Simulation summary

Task: estimate the DFT-LDA result for ScBr3 (space group Pm-3m).
Answer: mean atomic volume 34.3 Å3/atom

Q: What does r2SCAN meta-GGA give for triclinic Sn2Pb3GeTe6 (space group P1, triclinic)?
A: The mean atomic volume is 33.6 Å3/atom.

Task: estimate the TM result for orthorhombic VRh (space group Cmmm, orthorhombic) ((100) biaxial strain, ε = +1.5%).
Answer: mean atomic volume 13.6 Å3/atom
In the lab, unstrained VRh (P4/mmm) shows a volume of 13.58 Å³/atom (diffraction).

Task: estimate the DFT-LDA result for Ca2FeO3 (space group Immm).
Answer: mean atomic volume 11.5 Å3/atom

Q: What does MACE-MPA-0 (machine-learned potential) give for tetragonal LuB2C2 (space group P4/mbm, tetragonal)?
A: The mean atomic volume is 9.5 Å3/atom.
When it is measured, the volume is 9.76 Å³/atom (diffraction).

Q: What does GGA-PBEsol give for trigonal La6Cu2SiGeSe14 (space group P3, trigonal)?
A: The mean atomic volume is 24.7 Å3/atom.

Task: estimate the DFT-LDA result for cubic NiAlSb (space group F-43m, cubic).
Answer: mean atomic volume 16.6 Å3/atom

Q: What does r2SCAN-L give for trigonal Ru2CuAl9 (space group P-3m1, trigonal)?
A: The mean atomic volume is 14.2 Å3/atom.

Q: What does SevenNet-0 (machine-learned potential) give for tetragonal In4Sb3Se (space group I-42m, tetragonal)?
A: The mean atomic volume is 36.2 Å3/atom.

Task: estimate the BLYP result for cubic Ag7P (space group Fm-3m, cubic).
Answer: mean atomic volume 19.1 Å3/atom

Q: What does PBEsol+D3(BJ) give for In3Al2N5 (space group I-4m2)?
A: The mean atomic volume is 13.0 Å3/atom.

Task: estimate the HSE06 hybrid DFT result for orthorhombic SiSn (space group Pmma, orthorhombic).
Answer: mean atomic volume 26.8 Å3/atom

Task: estimate the HSE06 hybrid DFT result for monoclinic Na2TlInBr4 (space group P2/m, monoclinic) (uniaxial strain ∥ [100]: -3%).
Answer: mean atomic volume 31.9 Å3/atom

Task: estimate the GGA-PBEsol result for tetragonal HfZrGe2O8 (space group I-4, tetragonal).
Answer: mean atomic volume 10.3 Å3/atom

Task: estimate the SCAN result for tetragonal Ba2AuAl7 (space group P-4m2, tetragonal).
Answer: mean atomic volume 22.9 Å3/atom

Task: estimate the r2SCAN meta-GGA result for NaCa2InBr6 (space group R3).
Answer: mean atomic volume 33.4 Å3/atom